Q: What does r²SCAN+rVV10 give for CuMg2AlSe4 (I-42m)?
A: The net magnetic moment μ is 0.0 μB per atom.

Q: What does HSE give for MnVO4 (Cmcm)?
A: The site magnetic moment (max.) is 3.35 μB, the net magnetization is 0.00 T and the energy by which FM order is favored over the best competing order is -46 meV per magnetic atom.

Task: estimate the r²SCAN result for RbPO3 (P21/c).
Answer: atomic volume 17 Å³ per atom
Experiment gives RbPO3 (P21/c) a volume of 16.50 Å³/atom (diffraction).

Q: What does r²SCAN, intrinsic part, bands filled at 300 K give for Ni3Sb2Te2 (Cm)?
A: The σSH (r2SCAN, spin ∥ spin current) is 225 ħ/e S/cm and the spin Hall conductivity (r2SCAN) is 171 ħ/e S/cm.

Task: estimate the r²SCAN result for TiOF2 (P4/mmm).
Answer: net magnetic moment μ 0.0 μB per atom

Task: estimate the r²SCAN result for Ca4RhIn (P21/m) (no spin).
Answer: atomic volume 29 Å³ per atom

Q: What does r²SCAN give for Sc2O2Se (P-3m1) (temperature: 300)?
A: The κL along c at 300 K (r2SCAN-BTE) is 10.92 W/m-K.

Task: estimate the r²SCAN+U result for the spinel ZnFe2O4 (100) surface (remark: may be polar).
Answer: surface energy γ 1.5 J m⁻²

Q: What does at 0 K, r²SCAN+rVV10 give for C3O6N8 (P21212)?
A: The maximum rij^S is 3.69 pm/V, the highest clamped EO figure of merit n³r is 15.9 pm/V and the constant-strain n³r normalised by the permittivity along the field for the most favourable direction is 4.50 pm/V.

Task: estimate the r²SCAN+rVV10 result for Tb5GeTe4 (C2/m).
Answer: E_f -1.6 eV atom⁻¹

Q: What does Boltzmann equation in r²SCAN+rVV10 give for HgCdTeSe (R3m) (remark: without scattering by electrons)?
A: The max-to-min anisotropy ratio of the phonon thermal conductivity at 300 K from r²SCAN BTE calculations is 1.46, the smallest principal value of the lattice thermal conductivity tensor at 300 K from the Boltzmann transport equation with r²SCAN is 0.70 W/m-K and the mean κ_lat at T = 300 K obtained by solving the phonon Boltzmann equation with r2SCAN force constants is 0.91 W/m-K.

Task: estimate the HSEsol result for InAl3Te4 (Cm).
Answer: net magnetic moment μ 0.0 μB per atom

Q: What does Boltzmann equation in r²SCAN give for CdZnSeS (R3m)?
A: The coherence fraction κC/(κP + κC) at 300 K from r2SCAN BTE calculations is 1.81 %, the max-to-min anisotropy ratio of the phonon thermal conductivity at 300 K from r²SCAN BTE calculations is 1.08, the smallest principal value of the lattice thermal conductivity tensor at 300 K from the Boltzmann transport equation with r²SCAN is 5.44 W/m-K, the average frequency-normalised phonon linewidth at 300 K (Boltzmann transport, r2SCAN) is 3.25 % and the mean phonon thermal conductivity at 300 K calculated with the r2SCAN functional is 5.58 W/m-K.

Q: What does r²SCAN give for the (11-20) surface of ErCdGa (P-62m)?
A: The surface energy γ is 1.3 J m⁻².

Task: estimate the strained cells' stresses (r²SCAN) result for ZnBeO2 (I-42d) (temperature: 300, bands: hse06, carriers: electrons, doping: 18).
Answer: P-wave modulus M as provided to AMSET 297 GPa

Task: estimate the r²SCAN result for CsGdSiS4 (P212121).
Answer: atomic volume 28 Å³ per atom
Experimentally, it has a volume of 27.00 Å³/atom (diffraction).

Q: What does r²SCAN give for Y3Cu2Al7 (R-3m)?
A: The B0 is 95 GPa.

Q: What does HSE06+D3 give for ZrGeO3 (R-3)?
A: The calculated minimum direct band gap is 3.69 eV, the ρ is 4.66 g cm⁻³ and the ΔE vs. competing phases is 309 meV/atom.

Q: What does r²SCAN give for CuGaI4 (I-4)?
A: The calculated Kane energy EP of the lowest direct interband transition is 2.16 eV.

Task: estimate the r²SCAN result for TiV3 (Cmmm).
Answer: site magnetic moment (max.) 1.08 μB, net magnetization 0.00 T, magnitude of the spin polarization at the Fermi level 0.00 % and energy by which FM order is favored over the best competing order -34 meV per magnetic atom

Q: What does r²SCAN with the gap of HSE06, with independent particles give for Na2CrO4 (Cmcm)?
A: The thin-film extinction coefficient (k) at λ = 193 nm is 0.78 and the index of refraction of the film at 193 nm is 2.17.

Q: What does r²SCAN give for Ta4GaC2 (Cmcm)?
A: The G is 113 GPa and the modulus of elasticity is 294 GPa.

Task: estimate the r²SCAN+rVV10 result for Bi2GeTe4 (R3m).
Answer: E_f -0.2 eV atom⁻¹
Experiment gives Bi2GeTe4 (alloy, R-3m) a formation enthalpy of -114 kJ/mol (quantitative DTA).

Q: What does r²SCAN give for the TaGa2 (116) surface (I41/amd)?
A: The surface energy γ is 1.1 J m⁻².

Task: estimate the r²SCAN+rVV10 result for the TiTa6Mo5 (106) surface (P4/mmm).
Answer: vacuum work function 4.8 eV

Q: What does r²SCAN give for hexagonal Y2O2S (P-3m1)?
A: The ρ is 4.88 g cm⁻³, the ΔE vs. competing phases is -103 meV/atom and the cohesive energy is 6.88 eV atom⁻¹.
Measurements on Y2O2S (P-3m1) find a density of 4.86 g/cm³ (trigonal, 293 K).

Task: estimate the HSE result for sinoite (Si2ON2).
Answer: calculated Eg 6.6 eV

Task: estimate the HSE result for Li2ZrN2 (P-3m1).
Answer: net magnetic moment μ 0.0 μB per atom

Q: What does r²SCAN give for Bi2TiO5 (Cmc21)?
A: The atomic volume is 16 Å³ per atom.

Q: What does Boltzmann equation in r²SCAN give for Ti8Al4C3O (P63/mmc) (temperature: 300, grain: 20)?
A: The average frequency-normalised phonon linewidth at 300 K (Boltzmann transport, r2SCAN) is 0.44 %.

Task: estimate the DFT-LDA result for Sc6ZnTe2 (P-62m).
Answer: atomic volume 21 Å³ per atom

Q: What does r²SCAN+rVV10 give for the (110) surface of PtTeI2 (P21/m)?
A: The surface energy γ is 0.2 J m⁻².